Simulation summary

At the TASK level, PtS [P42/m] (+1.5% biaxial strain in the (001) plane) shows a calculated smallest direct gap of 0.520 eV. In the lab, unstrained PtS (P42/mmc) shows an optical gap of 1.4 eV (at an unstated temperature, by diffuse reflectance).
According to PBEsol, Rb2AgCuTe2 [P-6m2, no. 187] has a hole mass (harmonic mean over directions) of 0.128 m_e, a shear modulus (Hill average) of 16.85 GPa, a Young's modulus (Hill average) of 42.43 GPa, an elastic constant C11 of 76.29 GPa and an elastic constant C12 of 34.35 GPa.
According to r²SCAN+SOC, MgY2Rh2 [Immm, no. 71] (at 6 GPa) has a volume of 20 Å³/atom.
At the PBEsol level, Rb2LiIrBr6 [P-3m1, no. 164] shows an electron effective mass of 0.92 m_e.